Task: estimate the hybrid DFT (HSE06) result for Sc4Bi2AsTe [Cmmm].
Answer: theoretical bandgap 0.00 eV

Q: What does DFT-PBEsol give for LiAg3TiSe4 [P-43m]?
A: The mean electronic dielectric constant ε∞ is 6.902, the static refractive index n(0) averaged over directions is 2.627 and the double refraction (ne − no) is 0.000.

Task: estimate the DFT-PBEsol result for Rb2SeCl4Br2 [I4/mmm].
Answer: mean electronic dielectric constant ε∞ 3.938, static refractive index n(0) averaged over directions 1.984 and double refraction (ne − no) 0.139

Q: What does hybrid DFT (HSE06) give for Sc6SbAs2Se3 [C2/m]?
A: The formation energy is -1.63 eV per atom.

Q: What does DFT-PBEsol give for SrMg2InSn [I4mm] (+1.8% shear deformation between [110] and [001])?
A: The frequency of the lowest Γ-point optical mode (negative values denote imaginary frequencies) is 69.51 cm-1.

Task: estimate the DFT (LDA) result for Sn3Ge8Pb [P3m1].
Answer: frequency of the lowest Γ-point optical mode (negative values denote imaginary frequencies) 28.06 cm-1

Q: What does DFT (r2SCAN) give for GaAl3N3As [P3m1]?
A: The frequency of the lowest Γ-point optical mode (negative values denote imaginary frequencies) is 76.14 cm-1.

Q: What does DFT-PBEsol give for ZnSc2SSe3 [P1]?
A: The me* is 1.15 m_e.

Q: What does DFT (r2SCAN) give for Zr2Rh2BiSb [P-4m2] (remark: doubtful)?
A: The low-frequency dielectric constant is 22.9.

Task: estimate the DFT (r2SCAN) result for Cu2HgPbS4 [I-42m] (at a pressure of 2 GPa).
Answer: length of lattice vector a 5.574 Å, c lattice constant 11.11 Å, crystallographic density Dx 6.380 g/cm3, avg. NN distance rNN 2.348 Å, shortest bond length from S to its first coordination sphere 2.276 Å and maximum distance from S to its first-shell neighbors 2.579 Å

Task: estimate the HISS result for ScMnRhPt [F-43m].
Answer: bulk modulus 154 GPa

Task: estimate the hybrid DFT (HSE06) result for In7AlP8 [F-43m].
Answer: mean atomic volume 25.0 Å³/atom

Task: estimate the DFT-PBEsol result for Na2MgC2O6 [R-3m].
Answer: me* 0.85 m_e

Q: What does LAK give for BiSbS2Br2 [P-1]?
A: The me* is 0.34 m_e.

Task: estimate the DFT (LDA) result for Ca3Zn3BiSb2H3 [R3].
Answer: bulk modulus 54 GPa

Q: What does DFT-PBEsol give for AuCu2SbS4 [I-42m] (+2% uniaxial strain along [001], other dimensions held) (remark: without LO-TO splitting)?
A: The highest Γ-point phonon frequency is 291 cm-1.

Task: estimate the SevenNet-l3i5 (machine-learned potential) result for SnGe4Se4Te [R3m] (-0.75% biaxial strain in the (0001) plane).
Answer: mean atomic volume 25.7 Å³/atom

Q: What does DFT (r2SCAN) give for HfNbO4 [I-4m2] (at a pressure of 16 GPa)?
A: The volumetric strain is -10.82 %.

Q: What does hybrid DFT (HSE06) give for MgZrN2 [R-3m] (under biaxial strain of -1% in the (0001) plane)?
A: The theoretical min. direct gap is 3.051 eV.

Task: estimate the hybrid DFT (HSE06) result for NaAlSnTe2Se2 [C2] (remark: doubtful: it includes the strain energy of another functional's geometry).
Answer: mixing enthalpy with respect to I-4 NaAlSnSe4 and I-4 NaAlSnTe4 0.051 meV atom⁻¹

Task: estimate the HISS result for Sn3SiO8 [Immm].
Answer: theoretical bandgap 4.59 eV

Task: estimate the DFT (r2SCAN) result for ScGaCO [R-3m].
Answer: theoretical min. direct gap 1.634 eV

Task: estimate the DFT-PBEsol result for Mg3AlGaSe6 [R3m].
Answer: frequency of the lowest Γ-point optical mode (negative values denote imaginary frequencies) 21.50 cm-1

Task: estimate the evGW@r2SCAN result for LiBiS2 [R-3m] (biaxially strained by +1.5% in the (0001) plane, cell otherwise fixed).
Answer: theoretical min. direct gap 2.209 eV

Q: What does r2SCAN+D4 give for Be3Cd2Zn2Se7 [R3m] (remark: doubtful: it includes the strain energy of another functional's geometry)?
A: The formation energy is -0.77 eV per atom.

Q: What does hybrid DFT (HSE06) give for Zr2Si2TeSe [P4mm]?
A: The elastic constant C33 is 45.62 GPa, the elastic constant C44 is 56.05 GPa, the ν (Hill average) is 0.161, the polycrystalline longitudinal sound velocity is 4.776 km/s, the speed of sound (shear waves, polycrystal) is 3.036 km/s and the Debye temperature (elastic) is 364.3 K.

Task: estimate the DFT (r2SCAN) result for BaAsBS4 [C2/m].
Answer: mean atomic volume 25.7 Å³/atom

Task: estimate the r2SCAN+SOC result for ZrTaN [P4/nmm].
Answer: mean atomic volume 14.5 Å³/atom

Task: estimate the r2SCAN+D3(BJ)-ATM result for CuAgGe2N2O2 [Pm].
Answer: mean electronic dielectric constant ε∞ 5.110 and static refractive index n(0) averaged over directions 2.261

Q: What does DFT (r2SCAN) give for χ-WCo3 (under biaxial strain of +3% in the (10-10) plane)?
A: The c lattice constant is 4.232 Å, the crystallographic density Dx is 12.67 g/cm3, the avg. NN distance rNN is 2.474 Å, the shortest bond length from W to its first coordination sphere is 2.507 Å, the maximum distance from W to its first-shell neighbors is 2.602 Å and the out-of-plane strain normal to (10-10) is -1.916 %.
In the lab, unstrained WCo3 (P63/mmc) shows a = 5.12, c = 4.116 Å (quoted from experiment).

Q: What does EAM (force field) give for MgCu5 [P-62m]?
A: The Hill shear modulus is 19.62 GPa, the E_VRH is 55.37 GPa, the elastic constant C11 is 107.2 GPa, the elastic constant C12 is 88.55 GPa, the elastic constant C13 is 94.50 GPa and the elastic constant C33 is 215.7 GPa.

Q: What does r2SCAN+rVV10 give for CrCu3As2 [P-4m2]?
A: The theoretical bandgap is 0.00 eV.